DFT results

r²SCAN predicts that V2Ta3CN4 (space group P3m1) has a formation energy of -1.09 eV per atom.

r²SCAN gives Ag4S3 (space group I41/amd) (remark: doubtful: two programs disagree under PBEsol) a formation energy of -0.02 eV per atom.

r²SCAN predicts that Al3Ba2Si (space group P-6m2) has a formation energy of -0.35 eV per atom.

PET-OMAD-S (machine-learned potential) gives CuAuSrGe2 (space group I-4m2) a formation energy of -0.46 eV per atom.

MACE-MPA-0 (machine-learned potential) predicts that RuCs2Cl6 (space group Fm-3m) has a formation energy of -1.40 eV per atom.

PBEsol+D3(BJ) gives InCs2P (space group Amm2) a formation energy of -0.29 eV per atom.

PET-MAD-S 1.6+D3(BJ) (machine-learned potential) predicts that PtNa2I2Br4 (space group P-1) has a formation energy of -1.14 eV per atom.

r²SCAN predicts that NbTaN (space group P4/nmm) has a formation energy of -0.82 eV per atom.

vdW-DF-cx gives FeMn2B2 (space group Cmmm) (remark: doubtful: it includes the strain energy of another functional's geometry) a formation energy of -0.39 eV per atom.

RPA@PBEsol predicts that 2H-VSe2 (remark: doubtful: it includes the strain energy of another functional's geometry) has a formation energy of -0.78 eV per atom.

r²SCAN predicts that YRbTe2 (space group R3m) has a formation energy of -1.66 eV per atom.

optB88-vdW gives V2TaC2 (space group R-3m) (remark: doubtful: it includes the strain energy of another functional's geometry) a formation energy of -0.62 eV per atom.

r2SCAN+D4 gives Al4CO4 (space group Cmc21) (remark: doubtful: it includes the strain energy of another functional's geometry) a formation energy of -2.54 eV per atom. In experiments on it, the formation enthalpy is -2303 kJ/mol (powder, 298.15 K, vapour pressure measurements).

GGA-PBEsol predicts that ZnBeSi2Sb2P2 (space group C2) has a formation energy of -0.06 eV per atom.

GGA-PBEsol gives Al6P2As3Sb (space group Pmm2) a formation energy of -0.41 eV per atom.

MACE-MPA-0 (machine-learned potential) gives Ga3InNSb3 (space group Cm) a formation energy of 0.14 eV per atom.